Simulation summary

When a (110)-oriented surface of cubic magnesium peroxide (6.8 Å slab) is calculated with HISS, the theoretical minimum direct band gap is 5.186 eV. In experiments on MgO2 (Pa-3), the optical gap is 4.41 eV (nanostructure, UV-Vis absorption).

When the (110) surface of Bi2Ge2O7 (C2/m) (11.3 Å film) is calculated with LDA, the theoretical minimum direct band gap is 2.260 eV.

We ran HISS on a (11$\bar{2}$0)-cut slab of SrBiO$_3$ (thickness t ≈ 12 Å (ordered-cell indices), Se substitution at the outermost O sites) and found that its theoretical minimum direct band gap is 1.921 eV.

We ran PBEsol on TlTaSe3 (Pnma) (remark: doubtful: the gap is so narrow that the bands may be crossed or inverted) and found that its theoretical minimum direct band gap is 0.152 eV.

We ran SCAN on a two-dimensional crystal of HfZrSSe$_3$ (Cm) (3 monolayers) and found that its theoretical minimum direct band gap is 0.844 eV.

We ran LAK on the (010) surface of In3P2As (Cc) (18.9 Å film) and found that its theoretical minimum direct band gap is 1.447 eV.

We ran r2SCAN on a (010)-oriented surface of In$_2$PAs (Pmc2$_1$) (7.3 Å slab) and found that its theoretical minimum direct band gap is 1.196 eV.

We ran HSE06 on a (010)-oriented surface of PbCd$_2$SeTe$_2$ (Cm) (11.3 Å slab) and found that its theoretical minimum direct band gap is 2.056 eV.

We ran HISS+SOC on a (11$\bar{2}$0)-oriented surface of CsTiO$_6$I (P312) (5.2 Å slab) and found that its theoretical minimum direct band gap is 5.075 eV.

We ran HSE06+D3 on a sheet of BiIn2Sb3Te9 (Cm) (2 layers) and found that its theoretical minimum direct band gap is 0.442 eV.

We ran HSE06 on a (10$\bar{1}$1)-oriented surface of ilmenite-type zinc metagermanate (12.4 Å slab) and found that its theoretical minimum direct band gap is 3.602 eV.

When Zn$_3$STe$_2$ (Imm2) is calculated with WC, the theoretical minimum direct band gap is 1.076 eV.

When YAl$_3$O$_6$ (C2/c) is calculated with HSE06, the theoretical minimum direct band gap is 6.577 eV.

We ran rVV10 on KPb2C2O6F (P63/mmc) and found that its theoretical minimum direct band gap is 3.052 eV. When it is measured, the band gap is 3.9 eV (UV-vis absorption edge).

We ran r2SCAN on WRuNiSi$_3$ (R3m) and found that its theoretical minimum direct band gap is 0.495 eV.

We ran r2SCAN+D4 on a (110)-oriented surface of MgZnS$_2$ (I$\bar{4}$2d) (5.9 Å slab) and found that its theoretical minimum direct band gap is 3.399 eV.

When a (110)-oriented surface of CdZnO$_2$ (Cmc2$_1$) (9.1 Å slab) is calculated with WC (remark: doubtful: the cells may differ in a second way, such as a distortion that only some of them made, so their differences needn't come from the stated change), the theoretical minimum direct band gap is 0.609 eV.

When the (100) surface of CsMgBi (P4/nmm) (12.5 Å film) is calculated with HSE06, the theoretical minimum direct band gap is 1.029 eV.

We ran HSEsol on a (110)-oriented surface of CsK$_4$H$_5$ (C2/m) (11.5 Å slab) and found that its theoretical minimum direct band gap is 3.103 eV.

We ran N12-SX on BeAg₂SnSe₄ (beryllium silver tin selenide) (I-4) and found that its theoretical minimum direct band gap is 1.366 eV.

When a sheet of TiGeTe6 (C2/m) (2 layers) is calculated with HSE06+D3(BJ), the theoretical minimum direct band gap is 0.730 eV and the directional harmonic mean hole mass ⟨1/m$_h$*⟩⁻¹ is 0.222 m₀.

We ran HSE06 on a (100)-oriented surface of La$_4$SSe$_5$ (Immm) (4.3 Å slab) and found that its theoretical minimum direct band gap is 3.298 eV.

We ran GW (G0W0@PBE) on Gd2S3-type Y2O3 (Pnma) and found that its theoretical minimum direct band gap is 4.155 eV. As measured, Y2O3 (Ia-3) has a band gap of 5.6 eV (approximate).

We ran HSE06 on a (100)-oriented surface of CdZn$_2$SSe$_2$ (I$\bar{4}$m2) (4.0 Å slab) and found that its theoretical minimum direct band gap is 3.003 eV.